Formula, Space group, experimental value, Method, Atomic volume [A^3/atom]
Ni₃Se₄ (trinickel tetraselenide), "P-1, no. 2", Ni3Se4 (C2/m): volume 16.79 Å³/atom (diffraction), r²SCAN, 17.5
CdBeSe2, P-4m2, -, r²SCAN, 22.5
RhAu₅Zn₈, "I-4, no. 82", -, r²SCAN, 16.1
C₁₆H₁₀N₄, "P2₁/c, no. 14", -, r2SCAN+rVV10, 9.3
FeNi2, Cm, -, r²SCAN, 11.0
Ba₃Sn₂P₄, "P2₁/c, no. 14", volume 30.63 Å³/atom (diffraction), r2SCAN+rVV10, 30.7
NbMo₂, "Fmmm, no. 69", -, r²SCAN, 16.3
K2PdAt4, P4/mmm, -, r2SCAN+rVV10, 43.6
Na₂CeNpCl₈, "P-1, no. 2", -, r2SCAN+U, 29.6
CaLaNi₂, "Amm2, no. 38", -, r²SCAN, 22.3
NdNiO2, P4/mmm, volume 12.61 Å³/atom (diffraction), r2SCAN+U, 12.7
Hf₃CoTe, "P2₁/m, no. 11", -, r²SCAN, 20.2